Ga5AlN6 (P31m), +1.5% biaxial strain in the (0001) plane | HSE06@PBE | calculated lowest direct band-gap energy E$_{dir}$: 3.368 eV
calcite-type InBO$_{3}$, biaxial ε$_{∥}$ = -0.5%, (0001) plane | HSE06@PBE | calculated lowest direct band-gap energy E$_{dir}$: 5.200 eV
MgO (Pm-3n), biaxial ε$_{∥}$ = -3%, (001) plane | LDA (VWN) | calculated lowest direct band-gap energy E$_{dir}$: 2.622 eV [observed: unstrained MgO (cubic, Fm-3m): band gap = 7.5 eV]
Ca$_{2}$LaGeP (P4mm) | r²SCAN (remark: doubtful: the gap is so narrow that the bands may be crossed or inverted) | calculated lowest direct band-gap energy E$_{dir}$: 0.345 eV
Zn₄SSeTe₂ (No. 6) | PBE+D3(BJ) | calculated lowest direct band-gap energy E$_{dir}$: 0.340 eV
Cd3Zn3STe5 (Cm) | GLLB-SC | calculated lowest direct band-gap energy E$_{dir}$: 1.348 eV
CdZnSSe (P3m1) | rSCAN | calculated lowest direct band-gap energy E$_{dir}$: 1.664 eV [observed: Cd0.5Zn0.5S0.5Se0.5 (wurtzite, P63mc): band gap = 2.43 eV (film, 300 K, optical transmission)]
wurtzite CuI (P6$_{3}$mc) | HSE06 | calculated lowest direct band-gap energy E$_{dir}$: 2.707 eV [observed: CuI (γ, cubic, F-43m): band gap = 3.12 eV (direct, at low temperature)]
ScCu$_{2}$InO$_{4}$ (P-3m1) | GW (G₀W₀@PBE) | calculated lowest direct band-gap energy E$_{dir}$: 2.215 eV
MgPb$_{2}$TeO$_{6}$ (Fm-3m), biaxial ε$_{∥}$ = -0.75%, (001) plane | B3LYP (remark: doubtful: the step to a band edge, which was taken from another method's bands, may not hold here) | calculated lowest direct band-gap energy E$_{dir}$: 4.631 eV
In$_{2}$Ga$_{2}$SeTe$_{3}$ (Fmm2), (100)-plane biaxial strain: +3%, cell clamped out of plane | HSE06 | calculated lowest direct band-gap energy E$_{dir}$: 1.216 eV
Sc$_{2}$Ga$_{2}$AlN$_{5}$ (R3m) | LDA | calculated lowest direct band-gap energy E$_{dir}$: 1.267 eV
PbSi$_{5}$N$_{8}$ (F-43m) | HSE06 | calculated lowest direct band-gap energy E$_{dir}$: 3.788 eV
TiSiO$_{4}$ (Cmmm), biaxial ε$_{∥}$ = +1%, (001) plane | PBE | calculated lowest direct band-gap energy E$_{dir}$: 1.090 eV
AlSb (F-43m), -1.5% biaxial strain in the (110) plane | WC | calculated lowest direct band-gap energy E$_{dir}$: 1.259 eV [observed: unstrained AlSb (zincblende, F-43m): smallest direct gap = 2.22 eV (298 K, electroreflectance)]
NaCl-type BaTe, [001] axis strained uniaxially by +1.2% | rSCAN | calculated lowest direct band-gap energy E$_{dir}$: 2.187 eV